Benchmark for C6H14Mn2N2O10P2 (P21/c)

Volume. Calculations give 9.03 Å³/atom with r2SCAN+rVV10. Measurements give 9.28 Å³/atom (293 K, diffraction).